First-principles data

At the DFT-PBEsol level, Pb2Cr3As2O2 (space group I-4m2) shows an atomic volume of 16.5 Å3/atom. At the DFT-PBEsol level, Mn3FeCo2Ni6 (space group Pmm2) (biaxial ε_∥ = +1%, (001) plane) shows an atomic volume of 10.9 Å3/atom. According to PET-OMat-S (machine-learned potential), BaSbO3 (space group C2/m) (+2.25% uniaxial strain parallel to [001]) has an atomic volume of 15.9 Å3/atom. According to DFT-PBEsol, Mg2Cd8S6TeSe3 (space group Pm) (pressure: 6 GPa) has an atomic volume of 23.9 Å3/atom. According to PET-OMat-S (machine-learned potential), Y3SiN (space group Cmcm) has an atomic volume of 21.0 Å3/atom. At the DFT-r2SCAN level, La5Bi4As (space group Immm) shows an atomic volume of 35.4 Å3/atom. According to DFT-PBEsol, KCdInCl6 (space group P312) has an atomic volume of 29.2 Å3/atom. According to PET-OMat-S (machine-learned potential), Sc5PtAg4 (space group P4/mmm) has an atomic volume of 19.9 Å3/atom. According to rVV10, C6H8Al2O4 (space group P-1) (+1% uniaxial strain parallel to [001]) has an atomic volume of 9.8 Å3/atom. According to DFT (LDA), tetragonal TaRu (biaxial ε_∥ = +1%, (100) plane) has an atomic volume of 15.4 Å3/atom. In the lab, unstrained TaRu (P4/mmm) shows a volume of 15.79 Å³/atom (diffraction). According to PET-OMAD-S (machine-learned potential), TiMo5 (space group P-3m1) has an atomic volume of 15.3 Å3/atom. At the PET-OMat-S (machine-learned potential) level, PtNiAl2 (space group Fm-3m) shows an atomic volume of 13.5 Å3/atom.